{"formula": "C₂MoTa(11-20) surface", "sg": "P-6m2", "case": "7.4 Å film", "xc": "r2SCAN", "surface energy [J/m²]": 3.09}
{"formula": "LuH2", "sg": "I4/mmm", "case": "neutral Lu vacancy, under -2% of biaxial strain in the (001) plane, 24-atom cell", "xc": "PBEsol", "mean outward shift of the defect site's first shell of neighbours [Å]": 0.128, "largest shift of a host atom [Å]": 0.257}
{"formula": "As₃Cd₄Rb(11-20) surface", "sg": "R-3m", "case": "11.2 Å film", "xc": "PBEsol", "surface energy [J/m²]": 0.42}
{"formula": "HfSnSi2O8", "sg": "I-4m2", "case": "neutral Si vacancy (site 2 of 2), 36-atom cell", "xc": "PBE", "mean outward shift of the defect site's first shell of neighbours [Å]": 0.179, "largest shift of a host atom [Å]": 0.487}
{"formula": "GeO₆Si₂", "sg": "C222", "xc": "PBEsol", "volume [Å³ per atom]": 14.9}
{"formula": "AlP", "case": "(110) film, about 10 Å thick, with As for the outermost P", "xc": "HSE06@PBE", "calculated smallest direct gap [eV]": 1.997}
{"formula": "Zn2SSe", "sg": "R3m", "case": "(11-20) surface, 5.9 Å film", "xc": "HSE06@PBE", "ionization energy [eV]": 6.60}
{"formula": "AsGa₃PSb", "sg": "Imm2", "xc": "PET-OMAD-S (machine-learned potential)", "bulk modulus [GPa]": 63}
{"formula": "1T-S₂Ta", "measured": "S2Ta (Fmm2): volume 35.06 Å³/atom (diffraction)", "xc": "rev-vdW-DF2", "volume [Å³ per atom]": 19.1}
{"formula": "ordered Ge₁.₅Si₁.₅N₄", "sg": "R-3m", "case": "neutral Ge on the Si site, 28-atom cell, from the pure elements", "xc": "r2SCAN+rVV10", "remark": "doubtful: it includes the strain energy of another functional's geometry", "formation energy [eV]": 2.65}
{"formula": "ordered SnS₁.₂₅Se₀.₅Te₀.₂₅", "sg": "Cm", "xc": "PET-MAD-S 1.6 (machine-learned potential)", "bulk modulus [GPa]": 42}
{"formula": "FeNi₆Pt", "sg": "Fm-3m", "case": "substitutional Cu impurity at the Fe site, 1 in 4", "xc": "r2SCAN", "density of states within about 0.4 eV of the Fermi level [states/eV per atom]": 0.843, "spin polarisation near the Fermi level [%]": -61.59, "net spin moment of the cell [μB]": 26.83, "largest spin moment on one atom [μB]": 3.228}